DFT results

Crystal, Symmetry, Functional, Volume [A^3/atom], experiment
monoclinic intermetallic Sr₂PdTl₃, No. 8, r²SCAN, 28.6, -
ilmenite-type LiAsO₃, No. 148, optB86b-vdW, 9.7, volume 9.48 Å³/atom (diffraction)
tetragonal intermetallic Mg₂Rh, No. 139, OFR2, 16.5, -
indium phosphide InP, -, r²SCAN, 25.8, volume 25.27 Å³/atom (diffraction)
triclinic cobalt zirconium oxide CoZr₇O₁₆, No. 1, r²SCAN, 11.5, -
rhombohedral intermetallic Mg₈Au₆Al, No. 148, r²SCAN, 19.6, -
trigonal intermetallic Ti₁₀CuSn₆, No. 162, r²SCAN, 18.6, -
monoclinic gold iodide AuI₃, No. 14, r2SCAN+rVV10, 38.1, -
orthorhombic thallium chloride TlCl, No. 63, optB86b-vdW, 30.0, TlCl (Pm-3m): volume 29.68 Å³/atom (diffraction)
ZrMo2O8, P-3m1, optB86b-vdW, 16.1, ZrMo2O8 (C2/c): volume 13.00 Å³/atom (diffraction)
tetragonal sodium cadmium tin sulfide Na₂CdSnS₄, No. 82, HSE06, 27.1, -
orthorhombic intermetallic DyRhCu, No. 74, r²SCAN, 16.8, -
quadruple perovskite CeCu₃Mn₄O₁₂, -, r²SCAN, 9.7, -
cubic intermetallic Mn₃Ni₉In₃Al, No. 221, r²SCAN, 13.0, -
hexagonal potassium hafnium oxide K₂HfO₃, No. 193, r2SCAN+rVV10, 14.9, -
triclinic LiCa₇Si₈Te₈O₄₈, No. 1, r2SCANh, 11.7, -
hexagonal zirconium telluride ZrTe, No. 187, r²SCAN, 24.3, volume 23.68 Å³/atom (diffraction)
LiCuZrTe3, Pnma, r²SCAN, 26.9, -
CdAl4P4Se, Cm, r2SCAN+rVV10, 21.6, -
orthorhombic intermetallic Hf₇Au₁₀, No. 64, r²SCAN, 18.9, -
monoclinic manganese iron germanide Mn₄FeGe, No. 8, r²SCAN, 13.4, -
K2Si4O9, P-1, HSE06, 16.4, K2Si4O9 (P63/m): volume 12.00 Å³/atom (diffraction)
triclinic Cs₈CoAu₈I₁₆Br₇, No. 1, r2SCAN+rVV10, 38.5, -
AcNiSn, Pnma, r²SCAN, 24.3, -